[DD-r²SCANH with spin-orbit coupling] GeHg2Se4 (I-4): computed band-gap energy = 1.19 eV; vs observed: optical gap 1.17 eV (at an unstated temperature, by diffuse reflectance)
[r²SCAN] BaCdCu2F8 (I422): crystallographic density Dx = 5.19 g/cc, decomposition energy ΔEd (compound minus competing phases) = 30 meV per atom, crystal binding energy relative to isolated atoms = 4.07 eV/atom
[r²SCAN] Bi2Mn2S5 (R-3m): average volume per atom = 25.0 Å^3/atom
[r²SCAN+rVV10] Br4NbOTl (P4): computed band-gap energy = 1.84 eV
[r²SCAN] Eu2F3H (Pmn2_1): crystallographic density Dx = 6.81 g/cc, decomposition energy ΔEd (compound minus competing phases) = 16 meV per atom, crystal binding energy relative to isolated atoms = 4.78 eV/atom
[PBE] CrV4N5 (P-6m2): bulk elastic modulus = 337 GPa
[r²SCAN+U] CrKO2 (R-3m): max. atomic moment = 2.47 Bohr magnetons, magnetization = 0.00 T, energy gain of the FM state over the most stable alternative spin configuration = -3 meV per magnetic atom
[r²SCAN] CoNi5 (P-62m): magnetization M = 0.92 μ_B/atom
[r²SCAN+rVV10] Cl6HgRe (R3): average volume per atom = 25.7 Å^3/atom
[HSE06] Fe2La2O3S2 (I4/mmm): computed band-gap energy = 2.83 eV
[HSE06] CaClO2Sc (C2/m): average volume per atom = 17.5 Å^3/atom
[r²SCAN+U] F6NaTiV (P1): magnetization M = 0.00 μ_B/atom
[PBE] Ba2Cl3Te (I4/mmm): formation energy from the elements = -2.24 eV/atom
[HSE06] ScCrO2(OH)2 (Fdd2): computed direct gap Eg^dir = 4.70 eV
[r²SCAN] S2Sr3Te (P-3m1): average volume per atom = 30.7 Å^3/atom
[r²SCAN+rVV10] Cd2MgS3 (Immm): rigidity modulus = 44 GPa, elastic modulus = 113 GPa
[r²SCAN] B2Co2Gd (I4/mmm): rigidity modulus = 108.9 GPa, elastic modulus = 264 GPa
[r²SCAN] HfMgO3 (R3c): magnetization M = 0.00 μ_B/atom
[r²SCAN] CGe2Mo3Ti3 (P-62m): rigidity modulus = 110 GPa, elastic modulus = 279 GPa
[r²SCAN] U3Rh4Ge4 (Immm): density of states at the Fermi level = 0.703 per eV per atom
[HSE06] Cs5I4Cl (P4/mmm): computed direct gap Eg^dir = 5.02 eV
[r²SCAN] Ga2HgLuZr (Cmmm): crystallographic density Dx = 10.07 g/cc, decomposition energy ΔEd (compound minus competing phases) = 55 meV per atom, crystal binding energy relative to isolated atoms = 3.78 eV/atom, density of states at the Fermi level = 0.42 per eV per atom
[rev-vdW-DF2] CLu4O2Se2 (R-3m): magnetization M = 0.00 μ_B/atom
[r²SCAN] OsP2ReTh (P4/nmm): average volume per atom = 16.9 Å^3/atom
[RPBE against the same structure] BeH4Li2 (R-3), compare: structure: RPBE energy relative to the lower-energy structure reported for its trial = 28 meV per atom
[r²SCAN+rVV10] O4RbScTi (P-1): formation energy from the elements = -3.27 eV/atom
[PBEsol against the same structure] NaNbO3 (Pm-3m), compare: structure: relative energy ΔE_PBEsol referenced to the lower-energy structure reported for the trial = 24 meV per atom
[r²SCAN] O10Ti7 (C2/m): computed band-gap energy = 0.00 eV
[r²SCAN] β-Ag2MoO4: crystallographic density Dx = 6.21 g/cc, decomposition energy ΔEd (compound minus competing phases) = -25 meV per atom, crystal binding energy relative to isolated atoms = 4.56 eV/atom; vs observed: density 6.18 g/cm³ (cubic, 298 K)
[r²SCAN+U] Li2MnNiO4 (P2/c): magnetization M = 0.00 μ_B/atom
[r²SCAN+rVV10] Bi2O4Pb2Te (C2/m): formation energy from the elements = -1.11 eV/atom
[r²SCAN+U] AgTiF6 (P-1): formation energy from the elements = -2.75 eV/atom